Ni2P2O7 (C2/m), (110) face, 14.9 Å slab
functional: vdW-DF-cx
remark: not the ground state
largest spin moment on one atom: 1.631 μB

Cs4RuO4 (I4/m), (100) face, 4.3 Å slab
functional: HSE06
remark: not the ground state
largest spin moment on one atom: 1.140 μB

CuHgO2 (C2/m)
functional: HSE06
largest spin moment on one atom: 0.726 μB

LaScTl2Se4 (P2/m), neutral La-on-Tl antisite defect (site 1 of 2), supercell size: 32 atoms
functional: LDA
largest spin moment on one atom: 0.000 μB

TiNbO4 (Pmma), (100) surface, 3.9 Å film
functional: HSE06
largest spin moment on one atom: 0.315 μB

K2PtBr4 (P4/mmm), substitutional Se on the Br site, 1 of 16 replaced
functional: r2SCAN+D3(BJ)
remark: doubtful: the result may have an error that comes from the set-up or the analysis
largest spin moment on one atom: 0.368 μB

Rb2K2RhO4 (C2/m)
functional: PBEsol
largest spin moment on one atom: 1.367 μB

Rb5AgSb2 (R-3m), neutral Sb vacancy, 32-atom cell
functional: DD-RSH-CAM
largest spin moment on one atom: 0.077 μB

ZnCuAl4O8 (F-43m)
functional: sX-LDA
largest spin moment on one atom: 0.711 μB

La3MnAlS7 (P63)
functional: PBEsol
remark: not the ground state
largest spin moment on one atom: 4.176 μB

Li2IrCl6 (R-3), sheet, 2-layer
functional: HSE06
largest spin moment on one atom: 0.673 μB

GdOCl (P4/nmm), (100) surface, 5.8 Å film
functional: PBEsol+SOC
largest spin moment on one atom: 6.744 μB
largest orbital moment on one atom, in size: 0.025 μB

Pr2O2S (P-3m1)
functional: HSE06
largest spin moment on one atom: 1.890 μB

MnPt2Se6 (C2/m), sheet, 1 layer
functional: HSEsol
largest spin moment on one atom: 3.676 μB

La4Co3NiO10 (P-1)
functional: HSE06
largest spin moment on one atom: 2.615 μB

RuI3 (P63/mcm), substitutional Mn on the Ru site, 1 of 6 replaced
functional: r2SCAN+rVV10
largest spin moment on one atom: 4.242 μB

K2MnGeF6 (R-3), (10-10) surface, 7.0 Å film
functional: PBEsol
largest spin moment on one atom: 4.098 μB

CoPt5 (P-62m), (10-10) face, 12.3 Å slab
functional: r2SCAN
largest spin moment on one atom: 2.377 μB

Mg2MnGaN4 (Pmn21)
functional: HSE06
largest spin moment on one atom: 1.863 μB

MgCd3S3Se (Pm), neutral Cd vacancy (site 1 of 3), 32-atom cell
functional: r2SCAN
largest spin moment on one atom: 0.338 μB

NiTa2O6 (P42/mnm)
functional: r2SCAN+rVV10
largest spin moment on one atom: 1.686 μB
lab value: ordered moment 1.6 μB (for Ni, 1.5 K, neutron powder diffraction)

Sr3HfFe2O9 (P-3m1)
functional: HSE06
largest spin moment on one atom: 3.685 μB

AgNi2AsO6 (R3), neutral As self-interstitial, supercell size: 40 atoms
functional: r2SCAN
largest spin moment on one atom: 1.641 μB

cubic Cs2NaFeCl6, (110) face, 7.3 Å slab
functional: HISS
largest spin moment on one atom: 4.216 μB

AmI2 (P21/c), (001) face, 15.2 Å slab
functional: PBEsol
largest spin moment on one atom: 6.636 μB

AcFePb2O6 (R3)
functional: LAK
largest spin moment on one atom: 4.136 μB

Mn2CuAs2O8 (P-1), (001) face, 6.2 Å slab
functional: PBEsol
largest spin moment on one atom: 3.891 μB

hexagonal perovskite NaBa3Ru2O9
functional: vdW-DF2
remark: not the ground state; doubtful: the run may have ended in a false, metastable or unconverged electronic or spin state
largest spin moment on one atom: 0.003 μB

RbTmO2 (R-3m), (11-20) face, 3.4 Å slab
functional: r2SCAN
largest spin moment on one atom: 1.854 μB

Cs2KCrBr6 (Fm-3m)
functional: r2SCAN
largest spin moment on one atom: 2.948 μB

Cd4MnS4Se (I-4)
functional: TASK
largest spin moment on one atom: 4.431 μB

KLiRhF6 (P312), (11-20) face, 7.8 Å slab
functional: r2SCAN+D3(BJ)
largest spin moment on one atom: 0.611 μB